| Compound | Space group | System | observed | Theory | Remark | Result |
|---|---|---|---|---|---|---|
| W₂Se₃Te | #156 | neutral missing tungsten atom (site 3 of 4), 36-atom cell, μ_i = μ_i(pure element) | - | SevenNet-0 (machine-learned potential) | doubtful: it includes the strain energy of another functional's geometry | E_form 1.6 eV |
| Cu₄BiP₁₀ | #160 | tin replacing bismuth, on 1 of 4 sublattice sites | - | DFT (r2SCAN) | - | a 7.313 angstrom; cell length c 17.77 angstrom; average nearest-neighbor distance at the 6-coordinate dopant site 2.783 angstrom; relative change in volume per atom -0.478 % |
| (110)-oriented Mg₃ZrAu₂ surface | #26 | 8.1 Å thick film | - | hybrid DFT (HSE06) | - | calculated energy band gap 0.0 eV |
| Sc₃Zn₂In | #123 | - | - | DFT-PBEsol | - | electronic density of states near the Fermi level (within about 0.2 eV) 0.799 states/eV per atom; polycrystalline shear modulus in the Voigt-Reuss-Hill approximation 45.39 GPa; aggregate Young's modulus Y (VRH) 114.7 GPa; C11 116.6 GPa; C12 57.74 GPa; C13 68.27 GPa |
| Ra₂ZnBi₂ | #15 | neutral missing bismuth atom, 30-atom cell, μ_i = μ_i(pure element) | - | hybrid DFT (HSE06) | doubtful: it includes the strain energy of another functional's geometry | E_form 2.7 eV |
| rock-salt indium phosphide | - | magnesium replacing indium, on 1 of 16 sublattice sites | - | OFR2 | doubtful: it includes the strain energy of another functional's geometry | substitution energy -0.5 eV |
| Cu2CdSnS4 | Fmm2 | - | - | DFT (r2SCAN) | - | harmonic mean of the directional hole effective masses 0.214 m0 |
| Ba₃NiRu₂Ir₃As₆ | #22 | - | - | hybrid DFT (HSE06) | - | electronic density of states near the Fermi level (within about 0.4 eV) 0.446 states/eV per atom |
| C15 TiCo2 | Fd-3m | Ge substituting for Ti, 1 in 8 | - | DFT (r2SCAN) | doubtful: the cells may be in different spin or electronic states, so their differences needn't come from the stated change | average nearest-neighbor distance at the 16-coordinate dopant site 2.792 angstrom |
| (112̄0)-oriented In₃Ga₂As₂Sb₃ surface | #160 | 4.4 Å thick film | - | DFT (r2SCAN) | - | average nearest-neighbor distance 2.569 angstrom; separation of the film's two opposite outermost atomic planes 3.161 angstrom; shortest interatomic distance 2.421 angstrom |
| (010)-oriented FeBi₂HfO₆ surface | #14 | 9.0 Å thick film | - | DFT-PBEsol | - | surface energy γ 0.7 J/m^2 |
| Rb2CdPb | Cmcm | - | - | GW (G0W0 from r2SCAN) | - | calculated energy band gap 0.5 eV |
| (112̄0)-oriented In₅NP₃As surface | #160 | 8.1 Å thick film | - | DFT-PBEsol | - | E_vac − E_VBM 5.2 eV |
| Zr2TaSe5Te | P1 | neutral Ta interstitial, 36-atom cell, from the pure elements | - | rVV10 | - | E_form 0.6 eV |
| MoVSe₄ | #51 | chlorine replacing selenium (next to 1 Mo and 2 V), on 1 of 16 sublattice sites | - | rVV10 | doubtful: the cells may be in different spin or electronic states, so their differences needn't come from the stated change | electronic density of states near the Fermi level (within about 0.4 eV) 0.518 states/eV per atom; spin polarization ratio near the Fermi energy -3.42 % |
| RbK2Cl3 | Immm | - | - | DFT-PBEsol | - | ΔE_f -2.0 eV atom⁻¹ |
| NbRh3 | Pm-3m | Cu substituting for Rh, 8.33% Cu | - | DFT (r2SCAN) | - | a 3.858 angstrom; average nearest-neighbor distance at the 12-coordinate dopant site 2.720 angstrom; relative change in volume per atom -0.627 % |
| WZ aluminum arsenide | - | - | AlAs (F-43m): volume = 22.67 Å³/atom (diffraction) | HISS | - | volume per atom 23 Å³ per atom |
| Zr₂Ni₂Ag | #127 | copper replacing nickel, on 1 of 12 sublattice sites | - | r2SCAN-L | doubtful: it includes the strain energy of another functional's geometry | substitution energy 0.5 eV |
| YAg₅Al₇ | #5 | neutral aluminum-on-silver antisite defect (next to 4 Ag and 6 Al), 26-atom cell, μ_i = μ_i(pure element) | - | r2SCAN+rVV10+SOC | doubtful: it includes the strain energy of another functional's geometry | E_form 0.3 eV |
| In₃Ga₃STe₅ | - | neutral tellurium-on-sulfur antisite defect in a sheet, 60-atom supercell | - | DFT (LDA) | doubtful | CBM depth below vacuum 4.2 eV |
| Sr₂Pd₃AsP₂ | #71 | neutral missing palladium atom (site 2 of 4), 32-atom cell, μ_i = μ_i(pure element) | - | SG4 | doubtful: it includes the strain energy of another functional's geometry | E_form 1.4 eV |
| (110)-oriented ScTiCu₄Al₂ surface | #141 | 10.7 Å thick film | - | DFT (r2SCAN) | - | calculated energy band gap 0.0 eV |
| SnPtSSe₃ | #8 | 2D sheet, layer number N = 1 | - | HSE06+BSE | - | binding energy E_b of the lowest-energy direct exciton 0.651 eV; spectral position of the lowest-energy bright exciton 1.607 eV |
| (311)-oriented α′-Ag₃In surface | - | 6.2 Å thick film | - | WC | - | E_vac − E_F 4.1 eV |
| PdNb₂S₆ | #12 | molybdenum replacing niobium, on 1 of 6 sublattice sites | - | HSE06+D3(BJ) | doubtful: it includes the strain energy of another functional's geometry | substitution energy 1.9 eV |
| K₂TlSbCl₆ | #146 | neutral chlorine self-interstitial, 30-atom cell, μ_i = μ_i(pure element) | - | DFT (LDA) | doubtful: it includes the strain energy of another functional's geometry | E_form -0.2 eV |
| Mo₅RuPtAl | #25 | neutral missing ruthenium atom, 32-atom cell, μ_i = μ_i(pure element) | - | PET-OMat-S (machine-learned potential) | - | E_form 2.5 eV |
| (112̄0)-oriented Sr₂TeBr₂ surface | #164 | 9.5 Å thick film | - | TASK | - | CBM depth below vacuum 0.7 eV |
| Mn₂Au₉Ag | #123 | neutral interstitial hydrogen atom, 24-atom supercell | - | DFT (r2SCAN) | not the ground state | electronic density of states near the Fermi level (within about 0.4 eV) 0.319 states/eV per atom; spin polarization ratio near the Fermi energy -22.51 %; net magnetic moment of the simulation cell (spin only) 18.48 μB; maximum atom-resolved spin moment 4.470 μB |
| (110)-oriented FeNi₃P₂ surface | #15 | 13.5 Å thick film | - | DFT (r2SCAN) | - | electronic density of states near the Fermi level (within about 0.2 eV) 0.413 states/eV per atom |
| LaZr₈ | #139 | - | - | PET-OMAD-S (machine-learned potential) | - | volume per atom 23 Å³ per atom |